First-principles data

According to MACE-MPA-0 (machine-learned potential), U2PtC2 (I4/mmm) has an enthalpy of formation of -0.38 eV/atom.
According to r²SCAN, AgCu4Mg3Zn (Fmm2) has an enthalpy of formation of -0.02 eV/atom.
At the TPSS level, KYFeCl6 (P312) (remark: doubtful: it includes the strain energy of another functional's geometry) shows an enthalpy of formation of -1.76 eV/atom.
At the MS-PBEl level, C8H6Cl2N2 (Pca21) shows a harmonic average of the effective mass of holes over crystal directions of 1.775 m_0.
According to r2SCAN50, Mg3Zn3S4Se2 (P3m1) (-2% [1-100] uniaxial strain) has a computed Eg^dir of 5.634 eV.
As measured, HgTe (zinc blende, F-43m) has a highest zone-centre phonon of 116 cm⁻¹ (film, 1.5 K, resonant Raman scattering). According to r²SCAN, wurtzite HgTe (P63mc) (remark: without LO-TO splitting) has a highest-frequency Γ mode without LO–TO splitting of 134 cm^-1.
According to GGA-PBEsol, Pb3Ti2O5F4 (I4/mmm) (P = 16 GPa) has an atomic volume of 11.4 Å3/atom.
At the r²SCAN level, Rh3Co4Ru (Cm) shows a magnetic moment of 1.48 μB/atom.
In the lab, unstrained Se (trigonal, P3121) shows a hole mass of 1.4 m_e (density-of-states). According to mBJ, trigonal Se (P3121) (+1.5% shear strain between [11-20] and [0001]) (remark: doubtful) has a harmonic average of the effective mass of holes over crystal directions of 0.603 m_0.
According to r²SCAN, Sn3SeTe2 (P-3m1) (remark: without LO-TO splitting) has a highest-frequency Γ mode without LO–TO splitting of 141 cm^-1.
According to GGA-PBEsol, TaRu2Al2Ge (I4/mmm) has an atomic volume of 14.2 Å3/atom.
At the GGA-PBEsol level, Ti4CdC2As (P-6m2) shows an enthalpy of formation of -0.79 eV/atom.
At the EAM (force field) level, Co5PtCu (I4mm) shows an elastic modulus C44 of 95.88 GPa, a Poisson's ratio from the Hill-averaged bulk and shear moduli of 0.353, a polycrystalline longitudinal elastic wave velocity vl of 4.679 km s⁻¹, a transverse elastic wave velocity in the polycrystal of 2.230 km s⁻¹ and a Debye temperature from elastic wave velocities of 328.6 K.
At the HSEsol level, Ca2Ni2O5 (P4/mmm) (+1.2% (110) biaxial strain) (remark: doubtful) shows a computed VBM–CBM gap of 0.84 eV.
At the rVV10 level, GeSnSSe (Pmm2) (remark: doubtful) shows a harmonic average of the effective mass of holes over crystal directions of 0.167 m_0.
According to r²SCAN, Sc2AgZn (Pmma) (+1.5% (001) biaxial strain, out-of-plane dimension fixed) has a near-Fermi-level density of states (DOS, window half-width ≈ 0.2 eV) of 0.735 states/eV per atom, an elastic strain energy of 5.012 meV per atom and a direction-averaged in-plane stress σip (positive for tension) of 2.789 GPa.